DFT results

## ordered Cs₀.₅Rb₀.₅I₄ in No. 7, -1% (001) biaxial strain
HSE06@PBE results
theoretical smallest direct gap: 2.662 eV

## Ca₃ZnO₄ in No. 221
HSE06@PBE results
theoretical smallest direct gap: 2.724 eV

## sulvanite Cu₃NbS₄ in No. 215
HSEsol results
theoretical smallest direct gap: 3.177 eV

## SnBiSbTe₄, 2D slab
r²SCAN results
theoretical smallest direct gap: 0.932 eV

## BaSrTiZrO₆ in No. 216
PBEsol results
theoretical smallest direct gap: 2.356 eV

## ZnWO4 in P2/c, +4.5% shear strain between [100] and [010]
HSE06@PBE results
theoretical smallest direct gap: 4.729 eV

## Ca₅As₃H in No. 193
B3LYP results
theoretical smallest direct gap: 1.655 eV

## ordered Sc₀.₅Al₀.₅N in No. 166, +3% uniaxial strain parallel to [112̄0]
HSE06 results
theoretical smallest direct gap: 3.853 eV

## LuPb₂TaO₆ in No. 146, with the lattice vectors of LaPb₂TaO₆
MS2 results
theoretical smallest direct gap: 2.392 eV

## ZrSnGe₃SiN₈ in No. 6
HSE06@PBE results
theoretical smallest direct gap: 2.579 eV

## ordered Mg₀.₅Zn₀.₅O in No. 59, +2% (010) biaxial strain
HSE06@PBE results
theoretical smallest direct gap: 4.580 eV
observed: Mg0.5Zn0.5O (alloy, P63mc): band gap 4.5 eV (film)

## CsRbSnFI₅ in No. 44
HSE06@PBE results
theoretical smallest direct gap: 1.438 eV

## CsBa2PI2 in P-6m2, on the lattice of CsBa2PBr2
LDA results
theoretical smallest direct gap: 1.297 eV

## Ca₃SiSe in No. 74, -3% (001) biaxial strain
HSE06@PBE results
theoretical smallest direct gap: 0.844 eV

## SrCaZr₂O₆ in No. 123
r2SCANh results
theoretical smallest direct gap: 5.094 eV

## ordered GeS₀.₅Se₀.₅, 2D slab, biaxially strained in plane by +1.2%
HSE06@PBE results
theoretical smallest direct gap: 1.873 eV